In experiments on WS2 (R3m), the optical gap is 2.0 eV (nanostructure, 1 layer, 295 K, photoluminescence). Within PBEsol, a two-dimensional (2D) nanosheet of 3R-WS2 (2 ML) is found to have a calculated VBM–CBM gap of 1.3 eV.
Within HSE06@PBE, ordered Hf0.5Zr0.5SnS4 [C222] is found to have a calculated VBM–CBM gap of 1.7 eV.